First-principles data

formula; symmetry; functional; result; experiment
corundum-type Mg4Ta2O9; No. 165; Boltzmann equation in r2SCAN; "share of the lattice thermal conductivity that is tunnelling between modes at 300 K by the Boltzmann equation in r2SCAN 6.66 %; ratio of the best direction's lattice thermal conductivity to the worst's at 300 K by the Boltzmann equation in r2SCAN 1.13; lattice thermal conductivity in its worst direction at 300 K by the Boltzmann equation in r2SCAN 7.55 W/(m K); mean width of the phonons, as a share of their frequency, in r2SCAN at 300 K 1.6 %; mean lattice thermal conductivity at 300 K by the Boltzmann equation in r2SCAN 7.87 W/(m K)"; -
Zn2MoO4(SeO3); P21; Boltzmann equation in r2SCAN; "share of the lattice thermal conductivity that is tunnelling between modes at 300 K by the Boltzmann equation in r2SCAN 32.79 %; ratio of the lattice thermal conductivity in r2SCAN at 300 K in the best direction to that in the worst 1.32; lattice thermal conductivity in r2SCAN at 300 K in the worst direction 1.07 W/(m K); mean width of the phonons, as a share of their frequency, in r2SCAN at 300 K 5.0 %; mean lattice thermal conductivity at 300 K by the Boltzmann equation in r2SCAN 1.19 W/(m K)"; -
MgAlH5; No. 20; Boltzmann equation in r2SCAN+rVV10; "share of the lattice thermal conductivity that is tunnelling between modes at 300 K by the Boltzmann equation in r2SCAN 1.11 %; ratio of the best direction's lattice thermal conductivity to the worst's at 300 K by the Boltzmann equation in r2SCAN 1.55; lattice thermal conductivity in its worst direction at 300 K by the Boltzmann equation in r2SCAN 14.30 W/(m K); mean width of the phonons, as a share of their frequency, at 300 K by the Boltzmann equation in r2SCAN 1.09 %; mean lattice thermal conductivity in r2SCAN with dispersion forces at 300 K 17.06 W/(m K)"; -
Ca2Pt3O8; No. 166; Boltzmann equation in r2SCAN; "share of the lattice thermal conductivity that is tunnelling between modes at 300 K by the Boltzmann equation in r2SCAN 0.81 %; ratio of the best direction's lattice thermal conductivity to the worst's at 300 K by the Boltzmann equation in r2SCAN 2.01; lattice thermal conductivity in its worst direction at 300 K by the Boltzmann equation in r2SCAN 16.08 W/(m K); mean width of the phonons, as a share of their frequency, in r2SCAN at 300 K 0.7 %; mean lattice thermal conductivity in r2SCAN at 300 K 26.87 W/(m K)"; -
ordered Mg0.75Zn0.25O; No. 8; Boltzmann equation in r2SCAN; "share of the lattice thermal conductivity that is tunnelling between modes at 300 K by the Boltzmann equation in r2SCAN 1.00 %; ratio of the best direction's lattice thermal conductivity to the worst's at 300 K by the Boltzmann equation in r2SCAN 1.35; lattice thermal conductivity in its worst direction at 300 K by the Boltzmann equation in r2SCAN 30.68 W/(m K); mean width of the phonons, as a share of their frequency, in r2SCAN at 300 K 0.7 %; mean lattice thermal conductivity at 300 K by the Boltzmann equation in r2SCAN 34.74 W/(m K)"; -
Cd2SeS; P3m1; Boltzmann equation in r2SCAN+rVV10; "share of the lattice thermal conductivity that is tunnelling between modes at 300 K by the Boltzmann equation in r2SCAN 0.91 %; ratio of the best direction's lattice thermal conductivity to the worst's at 300 K by the Boltzmann equation in r2SCAN 1.07; lattice thermal conductivity in its worst direction at 300 K by the Boltzmann equation in r2SCAN 6.13 W/(m K); mean width of the phonons, as a share of their frequency, at 300 K by the Boltzmann equation in r2SCAN 1.91 %; mean lattice thermal conductivity at 300 K by the Boltzmann equation in r2SCAN 6.40 W/(m K)"; -
antifluorite Mg2Ge; No. 225; Boltzmann equation in r2SCAN; "share of the lattice thermal conductivity that is tunnelling between modes at 300 K by the Boltzmann equation in r2SCAN 2.10 %; ratio of the best direction's lattice thermal conductivity to the worst's at 300 K by the Boltzmann equation in r2SCAN 1.00; lattice thermal conductivity in r2SCAN at 300 K in the worst direction 10.1 W/(m K); mean width of the phonons, as a share of their frequency, at 300 K by the Boltzmann equation in r2SCAN 1.14 %; mean lattice thermal conductivity at 300 K by the Boltzmann equation in r2SCAN 10.12 W/(m K)"; thermal conductivity 0.1 W/(cm K) (298 K, modulated Angström method)
Ca2PbSi3O9; No. 2; Boltzmann equation in r2SCAN; "share of the lattice thermal conductivity that is tunnelling between modes at 300 K by the Boltzmann equation in r2SCAN 21.49 %; ratio of the best direction's lattice thermal conductivity to the worst's at 300 K by the Boltzmann equation in r2SCAN 1.55; lattice thermal conductivity in its worst direction at 300 K by the Boltzmann equation in r2SCAN 1.53 W/(m K); mean width of the phonons, as a share of their frequency, in r2SCAN at 300 K 2.4 %; mean lattice thermal conductivity at 300 K by the Boltzmann equation in r2SCAN 1.86 W/(m K)"; -
CaAl9ZrO15(BO3); No. 176; Boltzmann equation in r2SCAN; "share of the lattice thermal conductivity that is tunnelling between modes at 300 K by the Boltzmann equation in r2SCAN 16.35 %; ratio of the best direction's lattice thermal conductivity to the worst's at 300 K by the Boltzmann equation in r2SCAN 1.56; lattice thermal conductivity in its worst direction at 300 K by the Boltzmann equation in r2SCAN 5.43 W/(m K); mean width of the phonons, as a share of their frequency, in r2SCAN at 300 K 1.4 %; mean lattice thermal conductivity in r2SCAN at 300 K 6.44 W/(m K)"; -
La(CN2)Cl; P21/m; Boltzmann equation in r2SCAN; "share of the lattice thermal conductivity that is tunnelling between modes at 300 K by the Boltzmann equation in r2SCAN 5.37 %; ratio of the best direction's lattice thermal conductivity to the worst's at 300 K by the Boltzmann equation in r2SCAN 1.53; lattice thermal conductivity in its worst direction at 300 K by the Boltzmann equation in r2SCAN 2.76 W/(m K); mean width of the phonons, as a share of their frequency, at 300 K by the Boltzmann equation in r2SCAN 1.98 %; mean lattice thermal conductivity at 300 K by the Boltzmann equation in r2SCAN 3.67 W/(m K); mean lattice thermal conductivity in r2SCAN at 300 K in grains of 20 nm 1.93 W/(m K)"; -
LuAsO4; No. 141; Boltzmann equation in r2SCAN; "share of the lattice thermal conductivity that is tunnelling between modes at 300 K by the Boltzmann equation in r2SCAN 2.99 %; ratio of the best direction's lattice thermal conductivity to the worst's at 300 K by the Boltzmann equation in r2SCAN 1.28; lattice thermal conductivity in r2SCAN at 300 K in the worst direction 9.74 W/(m K); mean width of the phonons, as a share of their frequency, at 300 K by the Boltzmann equation in r2SCAN 1.39 %; mean lattice thermal conductivity at 300 K by the Boltzmann equation in r2SCAN 10.65 W/(m K)"; -
β-PbO; -; Boltzmann equation in r2SCAN+rVV10; "share of the lattice thermal conductivity that is tunnelling between modes at 300 K by the Boltzmann equation in r2SCAN 6.57 %; ratio of the best direction's lattice thermal conductivity to the worst's at 300 K by the Boltzmann equation in r2SCAN 5.22; lattice thermal conductivity in r2SCAN with dispersion forces at 300 K in the worst direction 1.38 W/(m K); mean width of the phonons, as a share of their frequency, in r2SCAN with dispersion forces at 300 K 3.9 %; mean lattice thermal conductivity at 300 K by the Boltzmann equation in r2SCAN 4.02 W/(m K)"; PbO (phase not stated): thermal conductivity 2.77 W/(m K) (ceramic, 311 K, not fully dense, bulk density 7.98 g/cm3, high vacuum apparatus)
SrSnTeO6; P312; Boltzmann equation in r2SCAN; "share of the lattice thermal conductivity that is tunnelling between modes at 300 K by the Boltzmann equation in r2SCAN 1.59 %; ratio of the best direction's lattice thermal conductivity to the worst's at 300 K by the Boltzmann equation in r2SCAN 2.28; lattice thermal conductivity in its worst direction at 300 K by the Boltzmann equation in r2SCAN 4.36 W/(m K); mean width of the phonons, as a share of their frequency, at 300 K by the Boltzmann equation in r2SCAN 1.05 %; mean lattice thermal conductivity in r2SCAN at 300 K 8.09 W/(m K)"; -
ZnGeO3 ilmenite; -; Boltzmann equation in r2SCAN; "share of the lattice thermal conductivity that is tunnelling between modes at 300 K by the Boltzmann equation in r2SCAN 4.00 %; ratio of the best direction's lattice thermal conductivity to the worst's at 300 K by the Boltzmann equation in r2SCAN 1.49; lattice thermal conductivity in its worst direction at 300 K by the Boltzmann equation in r2SCAN 7.15 W/(m K); mean width of the phonons, as a share of their frequency, at 300 K by the Boltzmann equation in r2SCAN 1.80 %; mean lattice thermal conductivity in r2SCAN at 300 K 9.5 W/(m K)"; -
Ca2HoTaO6; No. 14; Boltzmann equation in r2SCAN; "share of the lattice thermal conductivity that is tunnelling between modes at 300 K by the Boltzmann equation in r2SCAN 17.64 %; ratio of the best direction's lattice thermal conductivity to the worst's at 300 K by the Boltzmann equation in r2SCAN 1.14; lattice thermal conductivity in r2SCAN at 300 K in the worst direction 2.97 W/(m K); mean width of the phonons, as a share of their frequency, at 300 K by the Boltzmann equation in r2SCAN 3.15 %; mean lattice thermal conductivity at 300 K by the Boltzmann equation in r2SCAN 3.12 W/(m K)"; -
wulfenite (PbMoO4); -; Boltzmann equation in r2SCAN; "share of the lattice thermal conductivity that is tunnelling between modes at 300 K by the Boltzmann equation in r2SCAN 24.42 %; ratio of the best direction's lattice thermal conductivity to the worst's at 300 K by the Boltzmann equation in r2SCAN 1.13; lattice thermal conductivity in its worst direction at 300 K by the Boltzmann equation in r2SCAN 1.24 W/(m K); mean width of the phonons, as a share of their frequency, at 300 K by the Boltzmann equation in r2SCAN 4.61 %; mean lattice thermal conductivity in r2SCAN at 300 K 1.35 W/(m K)"; thermal conductivity 1.5 W/(m K) (same along a and c)
Cs3Ta(O2)4; No. 121; Boltzmann equation in r2SCAN; "share of the lattice thermal conductivity that is tunnelling between modes at 300 K by the Boltzmann equation in r2SCAN 28.36 %; ratio of the best direction's lattice thermal conductivity to the worst's at 300 K by the Boltzmann equation in r2SCAN 1.02; lattice thermal conductivity in its worst direction at 300 K by the Boltzmann equation in r2SCAN 0.72 W/(m K); mean width of the phonons, as a share of their frequency, at 300 K by the Boltzmann equation in r2SCAN 7.38 %; mean lattice thermal conductivity at 300 K by the Boltzmann equation in r2SCAN 0.72 W/(m K); mean lattice thermal conductivity in r2SCAN at 300 K in grains of 20 nm 0.55 W/(m K)"; -
AgZn2InTe4; No. 121; Boltzmann equation in r2SCAN; "share of the lattice thermal conductivity that is tunnelling between modes at 300 K by the Boltzmann equation in r2SCAN 2.28 %; ratio of the best direction's lattice thermal conductivity to the worst's at 300 K by the Boltzmann equation in r2SCAN 1.06; lattice thermal conductivity in its worst direction at 300 K by the Boltzmann equation in r2SCAN 3.62 W/(m K); mean width of the phonons, as a share of their frequency, at 300 K by the Boltzmann equation in r2SCAN 1.69 %; mean lattice thermal conductivity at 300 K by the Boltzmann equation in r2SCAN 3.77 W/(m K)"; -
chalcopyrite ZnSnP2; -; Boltzmann equation in r2SCAN; "share of the lattice thermal conductivity that is tunnelling between modes at 300 K by the Boltzmann equation in r2SCAN 0.45 %; ratio of the best direction's lattice thermal conductivity to the worst's at 300 K by the Boltzmann equation in r2SCAN 1.03; lattice thermal conductivity in its worst direction at 300 K by the Boltzmann equation in r2SCAN 38.09 W/(m K); mean width of the phonons, as a share of their frequency, at 300 K by the Boltzmann equation in r2SCAN 0.36 %; mean lattice thermal conductivity in r2SCAN at 300 K 38.44 W/(m K)"; thermal conductivity 4.2 W/(m K) (polycrystal, 300 K, flash thermal diffusivity)
MgTeO4; No. 13; Boltzmann equation in r2SCAN; "share of the lattice thermal conductivity that is tunnelling between modes at 300 K by the Boltzmann equation in r2SCAN 2.26 %; ratio of the best direction's lattice thermal conductivity to the worst's at 300 K by the Boltzmann equation in r2SCAN 1.65; lattice thermal conductivity in r2SCAN at 300 K in the worst direction 10.29 W/(m K); mean width of the phonons, as a share of their frequency, at 300 K by the Boltzmann equation in r2SCAN 1.02 %; mean lattice thermal conductivity at 300 K by the Boltzmann equation in r2SCAN 12.60 W/(m K)"; -
LiCoSbO4; No. 74; Boltzmann equation in r2SCAN; "share of the lattice thermal conductivity that is tunnelling between modes at 300 K by the Boltzmann equation in r2SCAN 2.93 %; mean width of the phonons, as a share of their frequency, in r2SCAN at 300 K 1.4 %"; -
TiSn2O6; No. 136; Boltzmann equation in r2SCAN; "share of the lattice thermal conductivity that is tunnelling between modes at 300 K by the Boltzmann equation in r2SCAN 2.84 %; ratio of the best direction's lattice thermal conductivity to the worst's at 300 K by the Boltzmann equation in r2SCAN 1.19; lattice thermal conductivity in its worst direction at 300 K by the Boltzmann equation in r2SCAN 17.65 W/(m K); mean width of the phonons, as a share of their frequency, in r2SCAN at 300 K 1.4 %; mean lattice thermal conductivity in r2SCAN at 300 K 18.79 W/(m K)"; -
M-YTaO4; No. 15; Boltzmann equation in r2SCAN; "share of the lattice thermal conductivity that is tunnelling between modes at 300 K by the Boltzmann equation in r2SCAN 7.09 %; ratio of the best direction's lattice thermal conductivity to the worst's at 300 K by the Boltzmann equation in r2SCAN 1.48; lattice thermal conductivity in its worst direction at 300 K by the Boltzmann equation in r2SCAN 4.37 W/(m K); mean width of the phonons, as a share of their frequency, at 300 K by the Boltzmann equation in r2SCAN 2.17 %; mean lattice thermal conductivity in r2SCAN at 300 K 5.64 W/(m K)"; -
Cd2Si2As3P; No. 5; Boltzmann equation in r2SCAN; "share of the lattice thermal conductivity that is tunnelling between modes at 300 K by the Boltzmann equation in r2SCAN 0.71 %; ratio of the best direction's lattice thermal conductivity to the worst's at 300 K by the Boltzmann equation in r2SCAN 1.20; lattice thermal conductivity in its worst direction at 300 K by the Boltzmann equation in r2SCAN 7.73 W/(m K); mean width of the phonons, as a share of their frequency, at 300 K by the Boltzmann equation in r2SCAN 0.97 %; mean lattice thermal conductivity in r2SCAN at 300 K 8.45 W/(m K)"; -